PBE+D3(BJ) predicts that Hf1 S1 Se1 (P-6m2, no. 187) has a ΔHf of -1.32 eV per atom.
DFT-PBEsol predicts that Cs1 K1 Mg1 Se2 (P-4m2, no. 115) has a ΔHf of -0.84 eV per atom.
DFT-PBEsol gives O4 Si1 Ti1 (P-6m2, no. 187) a ΔHf of -2.96 eV per atom.
PET-MAD-S 1.6 (machine-learned potential) predicts that hexagonal CuSe (remark: doubtful: it includes the strain energy of another functional's geometry) has a ΔHf of -0.18 eV per atom. Experimentally, it has a formation enthalpy of -39.6 kJ/mol, or -0.205 eV per atom (at 298 K, by calorimetry).
DFT-PBEsol gives Mn2SbBi (P-6m2) (remark: doubtful: it includes the strain energy of another functional's geometry) a ΔHf of 0.16 eV per atom.
DFT-PBEsol predicts that CuIn2AsS2 (I-4m2) has a ΔHf of -0.38 eV per atom.
DFT-r2SCAN gives Nb2 O6 Pb1 Sr1 (P4/mmm, no. 123) (remark: doubtful: it includes the strain energy of another functional's geometry) a ΔHf of -2.63 eV per atom.
PBE+D3(BJ) gives Al2 N1 P1 (P-6m2, no. 187) a ΔHf of 0.18 eV per atom.
SevenNet-0 (machine-learned potential) gives Au1 Cu3 Mg2 (R-3m, no. 166) a ΔHf of -0.25 eV per atom.
r²SCAN+rVV10 gives Zr4S2Se3Te3 (P3m1) a ΔHf of -1.29 eV per atom.
DFT-PBE gives Al1 N4 Sc2 Y1 (P2, no. 3) a ΔHf of -1.54 eV per atom.
SevenNet-0 (machine-learned potential) gives ordered K0.8Li0.2F (R-3m, no. 166) a ΔHf of -2.67 eV per atom.